Computed values

columbite nickel niobate
functional: DFT-PBEsol
spin moment at the Ni site: 1.48 Bohr magnetons

hexagonal Na3Sb in P63/mmc
functional: r2SCAN0
volume per atom: 28.8 Å3/atom
experiment: volume 29.48 Å³/atom (diffraction)

B2 ScRh in Pm-3m
functional: DFT (LDA)
volume per atom: 15.7 Å3/atom
experiment: volume 16.45 Å³/atom (diffraction)

xenotime yttrium phosphate
functional: DFT-r2SCAN
frequency of the highest optical mode at Γ with LO–TO splitting: 1181 cm⁻¹

D022 VNi3 in I4/mmm
functional: DFT-PBEsol
unit-cell edge length a: 3.482 Å
unit-cell edge length c: 7.110 Å
experiment: a = 3.542, c = 7.173 Å (D022)

Mn5Si3O12 in Ia-3d
functional: PBE0
formation enthalpy: -2.37 eV atom⁻¹

AlVTe2O8 in P21/c
functional: r2SCAN+rVV10
E_coh: 5.06 eV atom⁻¹

A15 Nb3Ir
functional: rVV10
volume per atom: 17.6 Å3/atom
experiment: volume 16.89 Å³/atom (diffraction)